At the GGA-PBEsol level, Sr₄O₃ (P4̄3m) (remark: doubtful: two programs disagree under PBEsol) shows a largest normal-mode wavenumber at the simulation cell's Brillouin-zone center of 358.1 cm-1.

According to LDA, ordered WAl₀.₅In₀.₅O₄ (Cm) has a calculated bandgap of 0.82 eV.

According to HSE, In₂CF₂ (P3̄m1) has a formation energy of -0.82 eV/atom.

According to MACE-MPA-0 (machine-learned potential), HfPtAg (I4mm) has a mean atomic volume of 18.1 Å³/atom.

At the GGA-PBEsol level, YScAu₂Ge₂ (P3m1) ((0001) biaxial strain, ε = -0.8%) shows a mean atomic volume of 19.1 Å³/atom.

According to GGA-PBEsol, MgScAlO₄ (Imma) (remark: without LO-TO splitting) has a highest optical phonon frequency at Γ of 675 cm-1. In the lab, MgScAlO4 (alloy, R-3m) shows a highest zone-centre phonon of 840 cm⁻¹ (polarised Raman scattering).

At the GGA-PBEsol level, Zr3Hf3Ge2Si (P-62m) shows a θD from the mean sound velocity of 364.5 K.

At the PBEsol+D3 level, β-cristobalite SiO2 (I-42d) (remark: doubtful: it relaxed to a cell whose proportions differ from the given one's by over 8%) shows a mean atomic volume of 13.0 Å³/atom. In the lab, SiO2 (P3221) shows a volume of 12.54 Å³/atom (diffraction).

According to vdW-DF, BaSr₂MgO (P4/mmm) has a bulk elastic modulus of 34 GPa.

At the GGA-PBEsol level, ordered Sn₀.₅Ge₀.₅ (P3̄m1) (under 4 GPa pressure) shows a basal-plane ρλ of 31.49 10⁻¹⁶ Ω m² and a (ρλ)_c of 54.39 10⁻¹⁶ Ω m².

At the rSCAN level, CsLiSe (P4/nmm) (remark: doubtful) shows a CBM effective mass of 0.66 m_0.

According to HSE06+D3, AgH₄MoNSe₄ (I4̄) has a calculated bandgap of 1.57 eV.

At the DD-RSH-CAM level, CsRbTeF6 (P3) (+1% biaxial strain in the (0001) plane) shows a calculated bandgap of 9.10 eV.

According to GGA-PBEsol, TaV₂Ir₃Rh₃Zn₃ (Imm2) has a DOS within ~0.4 eV of EF of 0.551 states/eV per atom, a Hill-averaged shear modulus GH of 98.31 GPa, an E_Hill of 261.4 GPa, a largest normal-mode wavenumber at the simulation cell's Brillouin-zone center of 238.9 cm-1, a ΔH_mix relative to TaIrRhZn (I4̄m2) and VIrRhZn (I4̄m2) of 2.563 meV per atom and a Poisson's ratio νH in the Hill approximation of 0.330.

According to optB88-vdW, CaScTaPt2 (I-4m2) has a mean atomic volume of 21.7 Å³/atom.

According to HSE, Na2PdO3 (C2/m) has a calculated bandgap of 2.75 eV.